Simulation summary

Task: estimate the HSE06 result for Ta3Ti2CN4 in P-6m2.
Answer: mean density of states in a window of roughly ±0.2 eV centred on E_F 0.213 states/eV per atom, spin polarisation of the electronic states near the Fermi level 49.77 % and largest atomic spin magnetic moment 0.449 Bohr magnetons

Q: What does LDA give for Ba2CdWO6 in I4/m?
A: The enthalpy of formation is -2.7 eV/atom.

Task: estimate the r²SCAN result for germanium diphosphide in Pa-3.
Answer: λ_e-ph 0.314 and electronic mean free path at T = 300 K 13.18 nm

Q: What does MS0 give for Ba2AgAuO4 in C2/m (remark: doubtful)?
A: The m_e* is 0.63 mₑ.

Q: What does PET-OMAD-S (machine-learned potential) give for InBNP in R3m (at p = 5 GPa)?
A: The lowest optical phonon frequency at Γ (imaginary shown as negative) is 133.6 cm-1.

Task: estimate the HSE06 result for Au3Sn6BiSb2 in C2/m (uniaxially strained by -1.5% along [001]).
Answer: mean density of states in a window of roughly ±0.4 eV centred on E_F 0.394 states/eV per atom, strain-induced change in total energy 0.823 meV/atom and uniaxial stress σ (positive in tension) -0.775 GPa

Task: estimate the optB86b-vdW result for GaAl2BP4 in R3m.
Answer: calculated E_g^dir 1.051 eV

Q: What does r²SCAN give for rutile GeO2 in P42/mnm (remark: without LO-TO splitting)?
A: The highest-frequency Γ mode without LO–TO splitting is 855 cm-1.
As measured, it has a highest zone-centre phonon of 873 cm⁻¹ (rutile-type, 300 K, micro-Raman spectroscopy).

Task: estimate the PET-OMat-S (machine-learned potential) result for Ir5RhSi4 in C2/m.
Answer: atomic volume 14 Å^3/atom

Task: estimate the r²SCAN result for BaSr5S2Se4 in C2/m.
Answer: average distance d_avg from Ba to the 6 nearest atoms 3.208 Å and average distance d_avg from Sr to the 6 nearest atoms 3.117 Å

Task: estimate the revTPSS result for LiBeZrAu in F-43m (remark: doubtful).
Answer: hole effective mass (harmonic mean over directions) 0.440 mₑ

Q: What does PET-OMat-S (machine-learned potential) give for AgCdGaSe3 in Cm (with the lattice vectors of AgCdInSe3) (remark: without LO-TO splitting)?
A: The highest-frequency Γ mode without LO–TO splitting is 224 cm-1.